DFT results

Q: What does r2SCAN give for Nb2CuAl in Pmmm (remark: without LO-TO splitting)?
A: The top optical phonon is 352 cm⁻¹.

Q: What does PBE give for Cd2HfZrO6 in P4/mmm (remark: without LO-TO splitting)?
A: The top optical phonon is 776 cm⁻¹.

Task: estimate the PBE result for Mg4PCl5 in P-62m (remark: without LO-TO splitting).
Answer: top optical phonon 368 cm⁻¹

Task: estimate the LDA result for γ-phosphorus(V) nitride (under biaxial strain of -2.4% in the (001) plane) (remark: without LO-TO splitting).
Answer: top optical phonon 1193 cm⁻¹

Q: What does PBEsol give for HfGeSi4N8 in Pm (remark: without LO-TO splitting)?
A: The top optical phonon is 1060 cm⁻¹.

Q: What does PET-MAD-S 1.6 (machine-learned potential) give for Sn2CGe in Cm (remark: without LO-TO splitting)?
A: The top optical phonon is 568 cm⁻¹.

Q: What does MACE-MPA-0 (machine-learned potential) give for CsSbNb2O7 in P4/mmm (remark: without LO-TO splitting)?
A: The top optical phonon is 867 cm⁻¹.

Q: What does LDA give for platinum(IV) sulfide in P-3m1 (remark: without LO-TO splitting)?
A: The top optical phonon is 335 cm⁻¹.
In the lab, PtS2 (P-3m1) shows a highest zone-centre phonon of 343 cm⁻¹ (film, Raman).